First-principles data

* GaAl3N4 (space group Pm): SCAN computed smallest direct gap 4.106 eV [observed: Al0.75Ga0.25N (alloy, wurtzite, P63mc): band gap 5.25 eV (film, 300 K, deep-UV photoluminescence)]
* CsCdBr3 (space group Pm-3m), on the lattice of CsPbBr3: HSE06@PBE computed smallest direct gap 1.584 eV [observed: unstrained CsCdBr3 (P63/mmc): optical gap 4.1 eV (experimental value quoted from earlier work)]
* AlB3N3P (space group Pmm2, #25): r2SCAN+D3(BJ) computed smallest direct gap 1.751 eV
* La2YScO6 (space group Pm, #6): B3LYP computed smallest direct gap 5.330 eV